1. Z-phase NbCrN: PBEsol atomic volume 11 Å³ per atom [measured: volume = 11.36 Å³/atom (diffraction)]
2. SbNO [Cc, no. 9]: PBEsol atomic volume 20 Å³ per atom
3. SrAl₂Te₄ [P4/nbm, no. 125]: HSE06 atomic volume 33 Å³ per atom
4. Cu3SbTe4 [Pmn21]: PBEsol atomic volume 27 Å³ per atom
5. Ti₃CuAl₂ [P2/m, no. 10]: MACE-MPA-0 (machine-learned potential) atomic volume 16 Å³ per atom
6. 3R-WSe₂: r2SCAN+D3(BJ) atomic volume 21 Å³ per atom [measured: WSe2 (P63/mmc): volume = 20.26 Å³/atom (diffraction)]
7. Cu₃SbSe₄ [Pmm2, no. 25]: r2SCAN atomic volume 23 Å³ per atom [measured: Cu3SbSe4 (I-42m): volume = 22.59 Å³/atom (diffraction)]
8. Hf₂TaTe₆ [C2/m, no. 12]: r2SCAN+D3(BJ) atomic volume 30 Å³ per atom
9. Mg3Ga [Pm-3m]: r2SCAN-L atomic volume 20 Å³ per atom
10. GaBP₂ [P3m1, no. 156]: PBEsol atomic volume 16 Å³ per atom
11. FeNb₂S₆ [C2/m, no. 12]: rVV10 atomic volume 20 Å³ per atom
12. AgMnO2 [C2/m]: r2SCAN (remark: not the ground state) atomic volume 13 Å³ per atom
13. Al₇P₄Sb₃ [R3, no. 146]: revTPSS atomic volume 24 Å³ per atom
14. Ti₂VGe₆ [C222, no. 21]: r2SCAN atomic volume 15 Å³ per atom
15. delafossite CuInO₂ [R3̄m, no. 166]: AM05 atomic volume 14 Å³ per atom [measured: volume = 13.60 Å³/atom (diffraction)]
16. Ti₄Co₅Ir₃ [Pm, no. 6]: PBEsol atomic volume 13 Å³ per atom